Simulation summary

HSE06 predicts that NaLi2Al3Sb2Te2Br2 (P-4m2, #115) has a computed Eg (direct) of 2.17 eV.

HSE06 predicts that K2Ti2O3Se2 (C2/m) has a computed Eg (direct) of 2.56 eV, a computed energy gap including spin-orbit interaction of 2.48 eV, a D_calc of 3.39 g cm⁻³ and an E_compound − E_competing phases of 73 meV per atom.

r²SCAN+rVV10 predicts that RbMg2BiTe (Pnma, #62) has a computed Eg (direct) of 1.09 eV and a computed energy gap including spin-orbit interaction of 0.84 eV.

r²SCAN gives LiNdW2O8 (I-4, #82) (remark: 4f levels left out) a computed Eg (direct) of 4.56 eV.

HSE06 gives BaLa2MgSe5 (I4/mcm, #140) a computed Eg (direct) of 1.66 eV, a D_calc of 5.50 g cm⁻³ and an E_compound − E_competing phases of 26 meV per atom.

r²SCAN+U predicts that Ba2Ga2O5 (Imma, #74) has a computed Eg (direct) of 1.78 eV.

HSE06 gives K3SbO (P3m1, #156) a computed Eg (direct) of 1.44 eV.

r²SCAN predicts that RbSr2Mo2O8(OH)·H2O (Cm, #8) has a computed Eg (direct) of 4.59 eV and a computed energy gap including spin-orbit interaction of 4.59 eV.

HSE06 predicts that Na3Ga2(PO4)2F3 (Cmcm) has a computed Eg (direct) of 6.08 eV.

HSE06 gives Sn2TaF9 (P213) a computed Eg (direct) of 4.60 eV.

HSE06 gives γ-NaAlO2 a computed Eg (direct) of 5.46 eV.

HSE06 gives SnIr8Si13S11 (P1) a computed Eg (direct) of 1.02 eV.

HSE06 predicts that Cs2RbLuH6 (Fm-3m, #225) has a computed Eg (direct) of 3.96 eV and a computed energy gap including spin-orbit interaction of 3.89 eV.

HSE06 gives Cd3In3As2PSe3 (Cm, #8) a computed Eg (direct) of 0.93 eV and a computed energy gap including spin-orbit interaction of 0.82 eV.

r²SCAN gives Al2Si2Se7 (C2, #5) a computed Eg (direct) of 2.64 eV.

HSE06 predicts that Y2CrO6 (C2/c, #15) has a computed Eg (direct) of 3.14 eV.

HSE06 predicts that CdZnSeS (P3m1) has a computed Eg (direct) of 2.24 eV and a computed energy gap including spin-orbit interaction of 2.14 eV. As measured, Cd0.5Zn0.5S0.5Se0.5 (wurtzite, P63mc) has a band gap of 2.45 eV (film, 300 K, optical transmission) and a band gap of 2.43 eV (film, 300 K, optical transmission).

HSE06 gives RbNa2LiSc4O8 (R3m) a computed Eg (direct) of 4.89 eV, a computed energy gap including spin-orbit interaction of 4.19 eV, a D_calc of 3.78 g cm⁻³ and an E_compound − E_competing phases of 30 meV per atom.

HSE06 gives alpha-P4S4 (C2/c) a computed Eg (direct) of 2.94 eV.

HSE06 gives Ag2HgSiO4 (Fmm2, #42) a computed Eg (direct) of 1.51 eV.

HSE06 predicts that Cd19Te15Se4 (P3, #143) has a computed Eg (direct) of 1.33 eV.

HSE06 gives Sr3GeN3 (R-3, #148) a computed Eg (direct) of 1.17 eV and a computed energy gap including spin-orbit interaction of 0.79 eV.

HSE06 predicts that CaBeO2 (P3_121, #152) has a computed Eg (direct) of 7.08 eV.

HSE06+D3 gives Pb2UO5 (C2/c, #15) a computed Eg (direct) of 3.19 eV and a D_calc of 9.42 g cm⁻³.